With DFT-PBEsol, we obtain for In2GaSb2As (Imm2) a lattice constant a of 4.403 angstrom, a lattice parameter b of 13.27 angstrom, a c-axis lattice parameter of 6.223 angstrom, a calculated density of 5.644 g/cm3, a mean nearest-neighbour distance of 2.610 angstrom and a shortest interatomic distance of 2.551 angstrom.
Calculations on an As dopant on a Se site (next to 6 Sb) in BiSb3Se3Te3 (Cm, no. 8) (1 in 9) with PBE+D3(BJ) yield a lattice constant a of 7.219 angstrom, a lattice parameter b of 4.161 angstrom, a c-axis lattice parameter of 19.38 angstrom, an average distance from the dopant site to its 6 nearest neighbors of 2.917 angstrom and a ΔV/V (per-atom volumes) of -1.160 %.
With PBE+D3(BJ), we obtain for HfSn2S6 (C2/m) a lattice constant a of 13.16 angstrom, a lattice parameter b of 3.639 angstrom, a c-axis lattice parameter of 8.686 angstrom, a calculated density of 5.008 g/cm3, a mean nearest-neighbour distance of 2.559 angstrom and an angle between the a and c axes of the conventional cell of 104.2 deg.
Calculations on CdPbCs2Br6 (P4/mmm, no. 123) with DFT-r2SCAN yield a lattice constant a of 5.791 angstrom, a c-axis lattice parameter of 11.35 angstrom, a calculated density of 4.646 g/cm3, a mean nearest-neighbour distance of 3.036 angstrom and a Br–neighbour distance averaged over the 2 closest atoms of 2.876 angstrom.
Calculations on PbSnSTe (R3m) with DFT-PBEsol yield a lattice constant a of 4.302 angstrom, a c-axis lattice parameter of 20.99 angstrom, a calculated density of 7.191 g/cm3, a mean nearest-neighbour distance of 2.969 angstrom and a shortest interatomic distance of 2.889 angstrom.
With DFT-PBEsol, we obtain for a Ge dopant on an In site (next to 1 As and 3 Sb) in AlIn2AsSb2 (P3m1, no. 156) (under +2% of biaxial strain in the (0001) plane (on the ordered crystal's own axes), 1 in 8) a lattice constant a of 4.516 angstrom, a c-axis lattice parameter of 10.64 angstrom, an average distance from the dopant site to its 4 nearest neighbors of 2.659 angstrom and a ΔV/V (per-atom volumes) of -0.599 %.
Calculations on a sheet of AgBiCl4 with DFT-PBEsol yield a lattice constant a of 3.974 angstrom, a mean nearest-neighbour distance of 2.691 angstrom, an out-of-plane distance between the outermost atoms of 3.215 angstrom and an Ag–neighbour distance averaged over the 6 closest atoms of 2.769 angstrom.
Calculations on Cd substituting for Sb (site 2 of 2) in PbBi2Sb2Te7 (P3m1) (1 in 6) with PBE+D3(BJ) yield a lattice constant a of 4.346 angstrom, a c-axis lattice parameter of 23.59 angstrom, an average distance from the dopant site to its 6 nearest neighbors of 3.053 angstrom and a ΔV/V (per-atom volumes) of -0.701 %.
Calculations on a Mo dopant on a Nb site in NbTaLi2O6 (R3, no. 146) (1 in 4) with DFT-PBE yield a lattice constant a of 5.182 angstrom, a c-axis lattice parameter of 13.93 angstrom, an average distance from the dopant site to its 6 nearest neighbors of 1.981 angstrom and a ΔV/V (per-atom volumes) of -0.472 %.
With DFT-r2SCAN, we obtain for Mo substituting for Al (site 2 of 2) in Al2InGaO6 (R3) (1 in 8) a lattice constant a of 5.042 angstrom, a c-axis lattice parameter of 13.54 angstrom, an average distance from the dopant site to its 6 nearest neighbors of 2.096 angstrom and a ΔV/V (per-atom volumes) of 2.872 %.
Calculations on Nb2TaTiC2 (P3m1, no. 156) with DFT-PBEsol yield a lattice constant a of 3.084 angstrom and a c-axis lattice parameter of 9.820 angstrom.
With DFT-PBE, we obtain for PtZrSi2 (Pmn21, no. 31) a lattice constant a of 4.088 angstrom, a lattice parameter b of 5.820 angstrom, a c-axis lattice parameter of 5.346 angstrom, a calculated density of 8.942 g/cm3, a mean nearest-neighbour distance of 2.593 angstrom and a shortest interatomic distance of 2.525 angstrom.
When V2O5 (Pmmn) is measured, a = 3.545, b = 11.498, c = 4.345 Å (diffraction, on the paper's own axes) and the density is 3.34 g/cm³. Calculations on shcherbinaite (V2O5) with r2SCAN+D3(BJ) yield a lattice constant a of 3.534 angstrom, a lattice parameter b of 11.54 angstrom, a c-axis lattice parameter of 4.269 angstrom, a calculated density of 3.469 g/cm3, a mean nearest-neighbour distance of 1.685 angstrom and a mean interlayer d-spacing of 4.269 angstrom.
Calculations on a nanosheet of Pb4SSe2Te with DFT-PBE yield a lattice constant a of 4.421 angstrom, a lattice parameter b of 8.964 angstrom, a mean nearest-neighbour distance of 2.826 angstrom, an out-of-plane distance between the outermost atoms of 3.167 angstrom and a Pb–neighbour distance averaged over the 5 closest atoms of 3.093 angstrom.
Experiment gives C (P63/mmc) a = 2.52, c = 4.12 Å (diffraction). Experiment gives C (lonsdaleite (hexagonal diamond), P63/mmc) a density of 3.51 g/cm³ (calculated density). Calculations on lonsdaleite (C) (P63/mmc) with DFT-PBEsol yield a lattice constant a of 2.497 angstrom, a c-axis lattice parameter of 4.158 angstrom, a calculated density of 3.554 g/cm3, a mean nearest-neighbour distance of 1.533 angstrom and a d_min (non-H atoms only) of 1.533 angstrom.
Calculations on a Mg dopant on a Sc site in zinc-blende ScN (6.25% Mg) with DFT-PBEsol yield a lattice constant a of 4.835 angstrom, an average distance from the dopant site to its 4 nearest neighbors of 2.135 angstrom and a ΔV/V (per-atom volumes) of -0.273 %.